{"compound": "orthorhombic tridymite (silica)", "space_group": "C2221, no. 20", "system": "under biaxial strain of -2% in the (100) plane", "experiment": "unstrained SiO2 (C2221): volume = 15.08 Å³/atom (diffraction)", "method": "non-SCC DFTB (tight binding)", "average volume per atom [A^3/atom]": 13.2}
{"compound": "Ga4As3Bi", "space_group": "P-43m", "method": "DFT (r2SCAN)", "remark": "without LO-TO splitting", "highest phonon wavenumber at q = 0 (without LO–TO splitting) [cm^-1]": 244}
{"compound": "wurtzite CdSe", "space_group": "P63mc", "system": "+3.38% shear strain between [1-100] and [0001]", "method": "DFT (r2SCAN)", "average nearest-neighbor distance [angstrom]": 2.653, "smallest first-neighbour distance of selenium [angstrom]": 2.653, "longest Se bond length in the first coordination shell [angstrom]": 2.661}
{"compound": "LaPdZnGe2", "space_group": "I-4m2, no. 119", "method": "DFT (r2SCAN)", "lowest zone-centre optic mode frequency (negative when imaginary) [cm^-1]": 32.49}
{"compound": "NaPtPO4", "space_group": "I4/mcm, no. 140", "method": "DFT (r2SCAN)", "ΔH_f [eV atom⁻¹]": -1.72}
{"compound": "TiCu2Al", "space_group": "Fm-3m", "method": "DFT-PBEsol", "lowest zone-centre optic mode frequency (negative when imaginary) [cm^-1]": 142.6}
{"compound": "In3GaAl2N6", "space_group": "P3m1, no. 156", "system": "under biaxial strain of -1.2% in the (0001) plane", "method": "AM05", "theoretical minimum direct band gap [eV]": 0.457}
{"compound": "calcium thioaluminate", "space_group": "I422, no. 97", "method": "revTPSS", "remark": "doubtful", "harmonic average of the effective mass of holes over crystal directions [m0]": 1.115}
{"compound": "ordered Cd0.6Zn0.4Te", "space_group": "R3m, no. 160", "system": "-1.5% axial strain in the [11-20] direction", "method": "PET-OMat-S (machine-learned potential)", "lowest zone-centre optic mode frequency (negative when imaginary) [cm^-1]": 22.42}
{"compound": "Fe5Ru", "space_group": "Cmmm, no. 65", "method": "PET-OMat-S (machine-learned potential)", "lowest zone-centre optic mode frequency (negative when imaginary) [cm^-1]": 145.6}
{"compound": "Zr2NiAs4", "space_group": "P-4m2, no. 115", "method": "DFT-PBEsol", "remark": "without LO-TO splitting", "highest phonon wavenumber at q = 0 (without LO–TO splitting) [cm^-1]": 311}
{"compound": "Au3Ag", "space_group": "Pmm2, no. 25", "method": "MACE-MPA-0 (machine-learned potential)", "average volume per atom [A^3/atom]": 18.0}
{"compound": "Ca3Mg3La4", "space_group": "P2/m, no. 10", "method": "HISS", "theoretical VBM–CBM gap [eV]": 0.00}
{"compound": "CaCuO2", "space_group": "P4/mmm, no. 123", "system": "-1.5% axial strain in the [110] direction", "experiment": "CaCuO2 (infinite-layer, P4/mmm): highest zone-centre phonon = 573 cm⁻¹ (film, 300 K, infrared reflectivity)", "method": "DFT (r2SCAN)", "remark": "without LO-TO splitting", "highest phonon wavenumber at q = 0 (without LO–TO splitting) [cm^-1]": 624}
{"compound": "BaMgTe2", "space_group": "R3m", "method": "DFT-PBEsol", "bulk modulus B [GPa]": 39}
{"compound": "Y3LiAl2", "space_group": "P4/mmm, no. 123", "method": "DFT-PBEsol", "elastic modulus C44 [GPa]": 48.28, "Poisson's ratio (Voigt–Reuss–Hill average)": 0.235, "aggregate compressional wave velocity V_P [km s⁻¹]": 4.822, "speed of sound (shear waves, polycrystal) [km s⁻¹]": 2.838, "θ_D from the mean sound velocity [K]": 327.3}
{"compound": "Pb4CdS5", "space_group": "I4, no. 79", "method": "MACE-MPA-0 (machine-learned potential)", "ΔH_f [eV atom⁻¹]": -0.52}
{"compound": "Ca2PtAu3", "space_group": "R-3m, no. 166", "method": "DFT-PBEsol", "resistivity ρ at 300 K [micro-ohm cm]": 18.8}
{"compound": "Cu3VS3Se", "space_group": "R3m, no. 160", "system": "+1.5% [11-20] uniaxial strain, lateral dimensions fixed", "method": "DFT (r2SCAN)", "energy difference ΔE with respect to the unstrained lattice [meV atom⁻¹]": 1.078, "uniaxial normal stress (compression negative) [GPa]": 1.135}
{"compound": "Ca3W2As6", "space_group": "I4/mmm, no. 139", "method": "rev-vdW-DF2", "electronic density of states near the Fermi level (within about 0.4 eV) [states/eV per atom]": 0.550}
{"compound": "SrCa2NSb", "space_group": "P4/mmm, no. 123", "method": "DFT (r2SCAN)", "lowest zone-centre optic mode frequency (negative when imaginary) [cm^-1]": 76.07}
{"compound": "Hg4SSe2Te", "space_group": "Pmm2", "method": "DFT-PBEsol", "average volume per atom [A^3/atom]": 29.2}
{"compound": "Ga4BP5", "space_group": "I-4m2", "method": "PET-OMat-S+D3(BJ) (machine-learned potential)", "average volume per atom [A^3/atom]": 18.2}
{"compound": "Sr2AuAs", "space_group": "R-3m, no. 166", "method": "MACE-MPA-0 (machine-learned potential)", "bulk modulus B [GPa]": 31}